First-principles data

With G0W0 and the Bethe-Salpeter equation, for the lowest exciton, which may be dark or indirect, we obtain for CsTa₃O₆(SeO₃)₂ (P3̄m1) (at the r2SCAN geometry) a calculated Eg^opt of 3.93 eV. With r2SCAN with independent particles and HSE06's gap, where absorption reaches 1 per μm, we obtain for RbCu₂VS₄ (Ama2) (at the r2SCAN geometry) (remark: by direct transitions alone, 0.12 eV above the indirect gap) a calculated Eg^opt of 2.27 eV. Measurements on it find a band gap of 1.45 eV (optical measurement). Calculations on La₂ZrS₅ (Pnma) (at the r2SCAN geometry) with G0W0 and the Wannier-Mott model, for the lowest exciton, which may be dark or indirect (remark: with the binding by the Wannier–Mott model) yield a calculated Eg^opt of 2.20 eV. Calculations on X2-yttrium monosilicate (C2/c) (at the r2SCAN geometry) with r2SCAN with independent particles and G0W0's gap, where absorption reaches 1 per μm yield a calculated Eg^opt of 7.47 eV. Experiment gives it an optical gap of 6.69 eV (8 K). Calculations on Cd₄As₂I₃ (Pa3̄) (geometry from r2SCAN plus rVV10 nonlocal correlation) with r2SCAN+rVV10 with independent particles and HSE06's gap, where absorption reaches 1 per μm yield a calculated Eg^opt of 2.35 eV. With G0W0 and the Bethe-Salpeter equation, for the lowest exciton, which may be dark or indirect, we obtain for Na₂CdGe₂Se₆ (Cc) (geometry from r2SCAN plus rVV10 nonlocal correlation) a calculated Eg^opt of 2.78 eV. Calculations on inverse spinel diiron nickel tetraoxide (Imma) (after r2SCAN+U structural relaxation) with r2SCAN+U with independent particles and HSE06's gap, where absorption reaches 1 per μm (remark: by direct transitions alone, 0.56 eV above the indirect gap) yield a calculated Eg^opt of 3.16 eV. With r2SCAN with independent particles and HSE06's gap, where absorption reaches 1 per μm, we obtain for iron trigallide (FeGa₃) (P4₂/mnm) (at the r2SCAN geometry) (remark: by direct transitions alone, 0.62 eV above the indirect gap) a calculated Eg^opt of 1.59 eV. Calculations on TlTaS3 (Pnma) (on the r2SCAN structure) with G0W0 and the Wannier-Mott model, for the lowest exciton, which may be dark or indirect (remark: with the binding by the Wannier–Mott model) yield a calculated Eg^opt of 1.24 eV. Experimentally, TlTaS3 (Pnma) has a band gap of 0.78 eV (chain structure of edge-sharing double octahedra, powder, optical measurement). With r2SCAN with independent particles and HSE06's gap, where absorption reaches 1 per μm, we obtain for Cu₃SbSe₃ (Pnma) (at the r2SCAN geometry) (remark: by direct transitions alone, 0.47 eV above the indirect gap) a calculated Eg^opt of 1.79 eV. In the lab, it shows an optical gap of 0.95 eV (roughly, from a Tauc plot for an indirect gap, at room temperature, by optical absorption, on a powder). With G0W0 and the Wannier-Mott model, for the lowest exciton, which may be dark or indirect, we obtain for demicheleite-(Br) (BiSBr) (Pnma) (on the r2SCAN+rVV10 structure) (remark: estimated for the indirect exciton, with the direct one at 2.94 eV, and with the binding by the Wannier–Mott model) a calculated Eg^opt of 2.80 eV. Experimentally, it has a band gap of 1.88 eV (SbSI type). With G0W0 and the Bethe-Salpeter equation, for the lowest exciton, which may be dark or indirect, we obtain for 2H-stannic sulfide (geometry from r2SCAN plus rVV10 nonlocal correlation) (remark: estimated for the indirect exciton, with the direct one at 2.69 eV) a calculated Eg^opt of 2.30 eV. When it is measured, the band gap is 2.2 eV (2H, indirect). Calculations on thenardite (anhydrous sodium sulfate) (at the r2SCAN geometry) with r2SCAN with independent particles and HSE06's gap, where absorption reaches 1 per μm yield a calculated Eg^opt of 8.43 eV. With r2SCAN with independent particles and HSE06's gap, where absorption reaches 1 per μm, we obtain for Tb₄GaSbS₉ (Aea2) (at the r2SCAN geometry) (remark: 4f levels left out) a calculated Eg^opt of 3.19 eV. When it is measured, the band gap is 2.44 eV (orthorhombic). Calculations on K₃Cu₃Th₂S₇ (Cmcm) (at the r2SCAN geometry) with r2SCAN with independent particles and HSE06's gap, where absorption reaches 1 per μm yield a calculated Eg^opt of 2.89 eV. Experimentally, it has an optical gap of 2.49 eV (at an unstated temperature, by optical spectroscopy). Calculations on β-germanium disulphide (geometry from r2SCAN plus rVV10 nonlocal correlation) with G0W0 and the Bethe-Salpeter equation, for the lowest exciton, which may be dark or indirect yield a calculated Eg^opt of 3.54 eV. Measurements on GeS2 (phase not stated) find a band gap of 3.4 eV.